DFT results

Task: estimate the HSE06 result for CaPt2AlGe [P4/nmm].
Answer: N(E) within ~0.4 eV of EF 0.445 states/eV per atom

Q: What does r2SCAN+SOC give for V(Nb)[0] in B3NbSc [Cmcm, orthorhombic] (cell size N_atoms = 50)?
A: The N(E) within ~0.4 eV of EF is 0.291 states/eV per atom.

Task: estimate the r2SCAN+D3(BJ)-ATM result for V(S)[0] (6-fold site) in ikunolite (Bi4S3) (cell size N_atoms = 28).
Answer: N(E) within ~0.4 eV of EF 0.254 states/eV per atom

Q: What does PBEsol give for MgZr3 [Pmmn]?
A: The N(E) within ~0.4 eV of EF is 1.052 states/eV per atom.

Q: What does PBEsol give for Ta(Ru)[0] in RuTa3 [Fm-3m, cubic] (cell size N_atoms = 32)?
A: The N(E) within ~0.4 eV of EF is 0.655 states/eV per atom.

Q: What does GAM give for Ag5CuO8Zn [Immm, orthorhombic]?
A: The N(E) within ~0.4 eV of EF is 0.526 states/eV per atom and the excess enthalpy over a mechanical mixture of Fm-3m Cu6ZnO8 and Fm-3m Ag6ZnO8 is -1.992 meV/atom.

Q: What does r2SCAN give for a neutral N vacancy (next to 3 Hf and 3 Zr) in HfZrMoN3 [P63mc] (48-atom cell)?
A: The N(E) within ~0.4 eV of EF is 0.506 states/eV per atom.

Task: estimate the r2SCAN result for V(Ag)[0] in AgAuHf [P4/nmm, tetragonal] (cell size N_atoms = 24).
Answer: N(E) within ~0.4 eV of EF 0.405 states/eV per atom

Q: What does MVS give for In4LiMgSr6 [C2/m, monoclinic]?
A: The N(E) within ~0.4 eV of EF is 0.620 states/eV per atom.

Task: estimate the HSE06 result for V(C)[0] (site 5 of 5) in ordered Ta0.5Nb0.5C [P-1, triclinic] (cell size N_atoms = 32).
Answer: N(E) within ~0.4 eV of EF 0.294 states/eV per atom

Task: estimate the PBEsol result for Fe6Ga6Y [Immm, orthorhombic].
Answer: N(E) within ~0.4 eV of EF 0.581 states/eV per atom, electron spin polarization in an energy window around EF -26.68 % and maximum local spin moment 1.897 Bohr magnetons
When Fe6Ga6Y (alloy, I4/mmm) is measured, the ordered moment is 1.68 μB (for Fe, 15 K, neutron powder diffraction).

Q: What does HSE06 give for Pt3Ru2 [R-3m, rhombohedral]?
A: The N(E) within ~0.4 eV of EF is 0.817 states/eV per atom.

Task: estimate the TM result for CrMo2WZr2 [C2/m, monoclinic].
Answer: N(E) within ~0.4 eV of EF 0.644 states/eV per atom and excess enthalpy over a mechanical mixture of R-3m Zr2WMo3 and R-3m Zr2WCr3 9.274 meV/atom

Task: estimate the r2SCAN+SOC result for a neutral Ga vacancy (next to 5 Ga) in BaIrGa6 [P4/mmm] (32-atom cell).
Answer: N(E) within ~0.4 eV of EF 0.426 states/eV per atom

Task: estimate the r2SCAN result for Ba(Sr) in P3Pd7ScSr2 [I-4m2, tetragonal] (1 out of 4).
Answer: N(E) within ~0.4 eV of EF 0.409 states/eV per atom

Q: What does HSEsol give for PdAu14In [Amm2]?
A: The N(E) within ~0.4 eV of EF is 0.233 states/eV per atom.